DFT-PBE gives HfGeO4 (P-4m2) (remark: without LO-TO splitting) a highest-frequency Γ mode without LO–TO splitting of 708 1/cm. In the lab, unstrained Si (Fd-3m) shows a highest zone-centre phonon of 521 cm⁻¹ (at room temperature, by Raman spectroscopy). GFN1-xTB (tight binding) predicts that silicon-II ((001) plane strained biaxially by +1%) (remark: without LO-TO splitting) has a highest-frequency Γ mode without LO–TO splitting of 282 1/cm. rigid-ion Morse (force field) gives MgZnZr4O10 (Amm2) (remark: without LO-TO splitting) a highest-frequency Γ mode without LO–TO splitting of 901 1/cm. PET-MAD-S 1.6 (machine-learned potential) predicts that Hg5S4Se (R3m) (remark: without LO-TO splitting) has a highest-frequency Γ mode without LO–TO splitting of 271 1/cm. DFT-PBEsol predicts that GaAlN2 (P3m1) (remark: without LO-TO splitting) has a highest-frequency Γ mode without LO–TO splitting of 818 1/cm. DFT-PBE predicts that a 2D form of hafnium diselenide (HfSe2) (ε_yy = +2.4%, other strain components zero, y in-plane and ⊥ shortest lattice vector) (remark: without LO-TO splitting) has a highest-frequency Γ mode without LO–TO splitting of 217 1/cm. PET-MAD-S 1.6 (machine-learned potential) gives alpha-tungsten(VI) oxide (P4/nmm) (remark: without LO-TO splitting) a highest-frequency Γ mode without LO–TO splitting of 1023 1/cm. DFT (r2SCAN) predicts that a 2D form of tantalum(IV) sulfide (TaS2) (remark: without LO-TO splitting) has a highest-frequency Γ mode without LO–TO splitting of 397 1/cm. DFT-PBE predicts that Ga2PAs (P-4m2) (on the lattice of In2PAs) (remark: without LO-TO splitting) has a highest-frequency Γ mode without LO–TO splitting of 238 1/cm. PET-MAD-S 1.6 (machine-learned potential) predicts that C15 HfNi2 (remark: without LO-TO splitting) has a highest-frequency Γ mode without LO–TO splitting of 340 1/cm. DFT-PBEsol gives disodium oxide (Na2O) (Pn-3m) (in the Ag2O lattice) (remark: without LO-TO splitting) a highest-frequency Γ mode without LO–TO splitting of 592 1/cm. PET-OMat-S (machine-learned potential) gives MgY2NiLi (Cmmm) (remark: without LO-TO splitting) a highest-frequency Γ mode without LO–TO splitting of 377 1/cm. PET-OMAD-S+D3(BJ) (machine-learned potential) predicts that HfZrS2Se2 (P-3m1) ((0001) plane strained biaxially by +1%) (remark: without LO-TO splitting) has a highest-frequency Γ mode without LO–TO splitting of 314 1/cm. DFT-PBE gives RuNiAl2 (P4/mmm) (under +1.5% shear between [100] and [001]) (remark: without LO-TO splitting) a highest-frequency Γ mode without LO–TO splitting of 373 1/cm. PBE+D3(BJ) predicts that Sb2SSeTe (R3m) ((0001) plane strained biaxially by -1.5%) (remark: without LO-TO splitting) has a highest-frequency Γ mode without LO–TO splitting of 217 1/cm. SevenNet-l3i5 (machine-learned potential) gives strontium hafnate (SrHfO3) (R3m) (at 20 GPa) (remark: without LO-TO splitting) a highest-frequency Γ mode without LO–TO splitting of 701 1/cm. Experimentally, unstrained Ge (Fd-3m) has a highest zone-centre phonon of 301 cm⁻¹ (Raman spectroscopy). DFT-PBEsol predicts that 4H-germanium (under +2.25% shear between [1-100] and [0001]) (remark: without LO-TO splitting) has a highest-frequency Γ mode without LO–TO splitting of 290 1/cm. Stillinger-Weber (force field) gives a 2D form of molybdenum diselenide (MoSe2) (uniaxial ε = -0.5% along the shortest lattice translation) (remark: without LO-TO splitting) a highest-frequency Γ mode without LO–TO splitting of 403 1/cm. When GaP (F-43m) is measured, the highest zone-centre phonon is 364.8 cm⁻¹ (far-infrared ellipsometry). DFT (r2SCAN) predicts that gallium(III) phosphide (GaP) (remark: without LO-TO splitting) has a highest-frequency Γ mode without LO–TO splitting of 362 1/cm. SevenNet-0+D3(BJ) (machine-learned potential) gives a sheet of GaCl3 (remark: without LO-TO splitting) a highest-frequency Γ mode without LO–TO splitting of 309 1/cm. PBE+D3(BJ) gives Bi2Pd (I4/mmm) ((001) plane strained biaxially by -1.2%) (remark: without LO-TO splitting) a highest-frequency Γ mode without LO–TO splitting of 110 1/cm. MACE-MPA-0 (machine-learned potential) gives KNa2AuO2 (Imm2) (remark: without LO-TO splitting) a highest-frequency Γ mode without LO–TO splitting of 624 1/cm. Experiment gives SiC (F-43m) a highest zone-centre phonon of 797.5 cm⁻¹ (3C (zinc blende), 292 K, FTIR reflectance). RPBE predicts that zinc blende silicon carbide (remark: without LO-TO splitting) has a highest-frequency Γ mode without LO–TO splitting of 771 1/cm. MACE-MPA-0 (machine-learned potential) predicts that Mg2CdCu3O6 (R32) (remark: without LO-TO splitting) has a highest-frequency Γ mode without LO–TO splitting of 524 1/cm. DFT-PBE gives MgCdZn2O4 (Amm2) (under uniaxial strain of +1.5% in the [010] direction) (remark: without LO-TO splitting) a highest-frequency Γ mode without LO–TO splitting of 555 1/cm. MACE-MPA-0+D3(BJ) (machine-learned potential) predicts that Na3InF6 (Fm-3m) (at 20 GPa) (remark: without LO-TO splitting) has a highest-frequency Γ mode without LO–TO splitting of 744 1/cm. PET-OMat-S (machine-learned potential) gives NbN (Fm-3m) (on the lattice of ZrN) (remark: without LO-TO splitting) a highest-frequency Γ mode without LO–TO splitting of 206 1/cm. In experiments on unstrained GaN (P63mc), the highest zone-centre phonon is 692 cm⁻¹ (300 K, inelastic x-ray scattering). vdW-DF2 gives wurtzite GaN (P63mc) (-0.75% biaxial strain in the (0001) plane) (remark: without LO-TO splitting) a highest-frequency Γ mode without LO–TO splitting of 620 1/cm. DFT-PBEsol gives GeSi4C5 (I-4) (in the SnSi4C5 lattice) (remark: without LO-TO splitting) a highest-frequency Γ mode without LO–TO splitting of 786 1/cm. PET-OMAD-S (machine-learned potential) predicts that ScBiO2Te (I4mm) (remark: without LO-TO splitting) has a highest-frequency Γ mode without LO–TO splitting of 466 1/cm. MACE-MPA-0 (machine-learned potential) gives Ga3AlN3Sb (P3m1) (remark: without LO-TO splitting) a highest-frequency Γ mode without LO–TO splitting of 641 1/cm. MACE-MPA-0 (machine-learned potential) gives CsScHf2O6 (P4/mmm) (remark: without LO-TO splitting) a highest-frequency Γ mode without LO–TO splitting of 841 1/cm.